Simulation summary

Experiment gives Sn (β-Sn, I41/amd) a highest zone-centre phonon of 126.6 cm⁻¹ (Γ5 mode, zero-pressure value of fit to pressure data, Raman spectroscopy). Within r2SCAN, beta-Sn in I41/amd (+1% biaxial strain in the (110) plane) (remark: without LO-TO splitting) is found to have a top zone-centre optical mode of 124 cm⁻¹. Within PET-MAD-S 1.6 (machine-learned potential), Zn₂Hg₄Se₅Te in P3m1 ((101̄0) biaxial strain, ε = +2%) (remark: without LO-TO splitting) is found to have a top zone-centre optical mode of 211 cm⁻¹. Ca₂CdZn₃Te₆ in P3m1 was studied in PBEsol (remark: without LO-TO splitting), where its top zone-centre optical mode equals 242 cm⁻¹. Al3GaSb2Bi2 in Fmm2 (-2% uniaxial strain along [010]) was studied in HSE06 (remark: without LO-TO splitting), where its top zone-centre optical mode equals 328 cm⁻¹. Within PBEsol, AuAlTe₂ in I4̄2d (remark: without LO-TO splitting) is found to have a top zone-centre optical mode of 308 cm⁻¹. Within HSEsol, Y₂Au₂Te in P6̄m2 (remark: without LO-TO splitting) is found to have a top zone-centre optical mode of 177 cm⁻¹. Within MACE-MPA-0 (machine-learned potential), Mg3Ga2O6 in R3m (remark: without LO-TO splitting) is found to have a top zone-centre optical mode of 615 cm⁻¹. Within PET-OMat-S+D3(BJ) (machine-learned potential), MgZn₃Se₂Te₂ in P3m1 (8 GPa) (remark: without LO-TO splitting) is found to have a top zone-centre optical mode of 380 cm⁻¹. Within r2SCAN, In₅AlAs₆ in Pmm2 (remark: without LO-TO splitting) is found to have a top zone-centre optical mode of 340 cm⁻¹. In4N2PAs in I-42m was studied in r2SCAN (remark: without LO-TO splitting), where its top zone-centre optical mode equals 467 cm⁻¹. Within SevenNet-0 (machine-learned potential), MgAl₂SeS₂Te in P1 (remark: without LO-TO splitting) is found to have a top zone-centre optical mode of 381 cm⁻¹. Within PET-OMat-S (machine-learned potential), Ag₂InGaTe₄ in I4̄2m (remark: without LO-TO splitting) is found to have a top zone-centre optical mode of 192 cm⁻¹. As measured, unstrained FeSi (cubic B20, P213) has a highest zone-centre phonon of 454 cm⁻¹ (single crystal, 4 K, far-infrared reflectivity). CsCl-type iron monosilicide ((111) biaxial strain, ε = +2%) was studied in r2SCAN (remark: without LO-TO splitting), where its top zone-centre optical mode equals 377 cm⁻¹. Within PET-MAD-S 1.6 (machine-learned potential), CaAgGaTe₃ in Cm (remark: without LO-TO splitting) is found to have a top zone-centre optical mode of 214 cm⁻¹. Within PBEsol, BeHg₂STe₂ in P6₃mc (remark: without LO-TO splitting) is found to have a top zone-centre optical mode of 571 cm⁻¹. Be₃HgTe₄ in P4̄3m ((110) biaxial strain, ε = +1.5%) was studied in LDA (remark: without LO-TO splitting), where its top zone-centre optical mode equals 478 cm⁻¹. Cu₂SnTe₃ in Imm2 (6 GPa) was studied in PBEsol (remark: without LO-TO splitting), where its top zone-centre optical mode equals 228 cm⁻¹. Within rVV10, PN₂F₅ in Immm (remark: without LO-TO splitting) is found to have a top zone-centre optical mode of 2322 cm⁻¹. Sc₂HfCu in P4/mmm ([001] axis strained by +1%, remaining dimensions unchanged) was studied in BEEF-vdW (remark: without LO-TO splitting), where its top zone-centre optical mode equals 176 cm⁻¹. NaLaHgBr6 in P312 (at 1 GPa) was studied in HSE06 (remark: without LO-TO splitting), where its top zone-centre optical mode equals 165 cm⁻¹. Within PBEsol, LiAgIn₂S₄ in I4̄ (remark: without LO-TO splitting) is found to have a top zone-centre optical mode of 361 cm⁻¹. Within BLYP+D3, CsKBr₂ in R3̄m (1 GPa) (remark: without LO-TO splitting) is found to have a top zone-centre optical mode of 129 cm⁻¹. HfTa₂Al₄ in I4/mmm was studied in HSE06 (remark: without LO-TO splitting), where its top zone-centre optical mode equals 442 cm⁻¹. CaZn3Se3Te in R3m was studied in PET-OMat-S (machine-learned potential) (remark: without LO-TO splitting), where its top zone-centre optical mode equals 248 cm⁻¹. ScTl₂InCl₆ in R3 (under uniaxial strain of +3% in the [11̄00] direction) was studied in PBEsol (remark: without LO-TO splitting), where its top zone-centre optical mode equals 269 cm⁻¹. Within N12, ZnNi₂Ga in Fm3̄m (remark: without LO-TO splitting) is found to have a top zone-centre optical mode of 228 cm⁻¹. Ga₅N₂Sb₃ in Imm2 was studied in PET-OMAD-S (machine-learned potential) (remark: without LO-TO splitting), where its top zone-centre optical mode equals 605 cm⁻¹. Within r2SCAN, PdTl₂F₆ in Fm3̄m (remark: without LO-TO splitting) is found to have a top zone-centre optical mode of 589 cm⁻¹. Within r2SCAN, CaZr₂TeO₈ in Cmmm ((001) biaxial strain, ε = +3%) (remark: without LO-TO splitting) is found to have a top zone-centre optical mode of 735 cm⁻¹. Within r2SCAN, chalcopyrite-type CuPN₂ ([001] axis strained by -3.6%, remaining dimensions unchanged) (remark: without LO-TO splitting) is found to have a top zone-centre optical mode of 1059 cm⁻¹. Within r2SCAN, dimanganese arsenide in P4/nmm (remark: doubtful; without LO-TO splitting) is found to have a top zone-centre optical mode of 266 cm⁻¹. In₂Ga₅AlN₈ in P3m1 was studied in PBEsol (remark: without LO-TO splitting), where its top zone-centre optical mode equals 767 cm⁻¹.